Computed values

The (100) surface plane of orthorhombic GeSc2SeTe3 [Imm2] (slab thickness = 8.7 Å) was studied in BLYP, where its ionization potential equals 4.33 eV.
Within DFT (LDA), a sheet of rhombohedral Bi2Te3 [R-3m] (2-layer stack) is found to have an ionization potential of 5.24 eV. Experiment gives Bi2Te3 (R-3m) an ionisation energy of 5.3 eV (photoemission threshold).
A sheet of orthorhombic CdSn3O4 [Amm2] (layer count 1) was studied in PBE+D3(BJ) (remark: doubtful), where its ionization potential equals 5.10 eV.
The (11-20) surface plane of rhombohedral In4GaAs4Sb [R3m] (slab thickness = 8.6 Å) was studied in LAK, where its ionization potential equals 5.08 eV.
A sheet of Sn2MgO3 [Cmme] (1 layer) was studied in DFT (LDA), where its ionization potential equals 4.78 eV.
The (100) surface plane of tetragonal Rb2SiBrI5 [I4mm] (slab thickness = 15.8 Å) was studied in DFT (r2SCAN), where its ionization potential equals 5.95 eV.
The (11-20) surface plane of trigonal Al3PAs2 [P3m1] (slab thickness = 9.9 Å) was studied in r2SCAN+D3(BJ), where its ionization potential equals 5.72 eV.
Within HSE06@PBE, a sheet of hexagonal GaSe [P-6m2] (layer count 1) is found to have an ionization potential of 6.33 eV. As measured, GaSe (P-6m2) has an ionisation energy of 5.4 eV (ultraviolet photoemission in ultrahigh vacuum).
The (001) surface plane of rock-salt ZnO (slab thickness = 10.7 Å) was studied in HSEsol, where its ionization potential equals 6.22 eV. Measurements on ZnO (P63mc) find an ionisation energy of 7.7 eV (hole-blocking layer, quoted as HOMO level).
The (11-20) surface plane of delafossite CuInO2 [R-3m] (slab thickness = 8.4 Å) was studied in HSE06+D3(BJ), where its ionization potential equals 5.20 eV.
Within HSE06@PBE, the (100) surface of TlSe-type TlInS2 [I4/mcm] (15.5 Å film) is found to have an ionization potential of 6.33 eV.
Within DFT (PBEsol), a (010) film of ZrO2 (~8 Å thick, outermost Zr replaced by Hf) is found to have an ionization potential of 3.88 eV.
Within HSE06@PBE, a sheet of monoclinic CdZnCl4 [C2/m] (2-layer stack) is found to have an ionization potential of 8.78 eV.
Within vdW-DF-cx, a sheet of monoclinic Hf2Zr3S10 [C2/m] (2-layer stack) is found to have an ionization potential of 6.35 eV.
Within DFT (LDA), a sheet of CdI2-type MgI2 [P-3m1] (4 layers) is found to have an ionization potential of 6.68 eV.
The (110) surface of diamond cubic Si [Fd-3m] (7.7 Å film, hydrogen-capped) was studied in revTPSS, where its ionization potential equals 4.84 eV.
Within revPBE+D3(BJ), the (11-20) surface plane of rhombohedral LaGaO3 (slab thickness = 8.3 Å) is found to have an ionization potential of 5.93 eV.
The (100) surface of orthorhombic ZnGeN2 [Pna21] (13.6 Å film) was studied in DFT (PBE), where its ionization potential equals 5.49 eV.
Within DFT (LDA), a (100) film of GeTe (~12 Å thick, outermost Ge replaced by Pb) is found to have an ionization potential of 4.18 eV.
A sheet of CaH2O2 was studied in DFT (PBE), where its ionization potential equals 4.90 eV.
A sheet of 3R-MoSSe [R3m] (1 layer) was studied in DFT (r2SCAN) (remark: doubtful), where its ionization potential equals 6.22 eV.
Within DFT (PBE), the (001) surface plane of tetragonal Ba2SnO4 [I4/mmm] (slab thickness = 13.4 Å) is found to have an ionization potential of 3.65 eV.
Within hybrid DFT (HSE06), a (110) film of AlAs (~14 Å thick, outermost As replaced by P) is found to have an ionization potential of 5.82 eV.
The (10-10) surface plane of wurtzite SiGe [P63mc] (6.8 Å thick hydrogen-passivated film) was studied in DFT (LDA), where its ionization potential equals 4.62 eV.
The (010) surface plane of brookite TiO2 (slab thickness = 9.2 Å) was studied in DFT (PBEsol), where its ionization potential equals 7.92 eV. Measurements on TiO2 (phase not stated) find an ionisation energy of 7.3 eV.
The (11-20) surface of CdZnTe2 [P3m1] (6.6 Å film) was studied in DFT (PBEsol), where its ionization potential equals 5.47 eV.
The (0001) surface plane of rhombohedral InCu3O2 [R-3m] (slab thickness = 6.5 Å) was studied in PBE+D3, where its ionization potential equals 4.83 eV.
The (010) surface plane of orthorhombic SiO2 [Pna21] (slab thickness = 7.0 Å) was studied in DFT (PBEsol), where its ionization potential equals 7.98 eV. In experiments on SiO2 (amorphous), the ionisation energy is 9.4 eV.
The (11-20) surface of SnGe2SeTe2 [P3m1] (8.4 Å film) was studied in DFT (LDA), where its ionization potential equals 4.82 eV.
A sheet of AlP was studied in DFT (PBEsol), where its ionization potential equals 5.41 eV.
Within hybrid DFT (HSE06), the (0001) surface plane of rhombohedral Y2O3 [R-3c] (slab thickness = 7.6 Å) is found to have an ionization potential of 4.95 eV.
The (110) surface plane of cubic CdO [F-43m] (slab thickness = 10.9 Å) was studied in r2SCAN+D4, where its ionization potential equals 5.92 eV.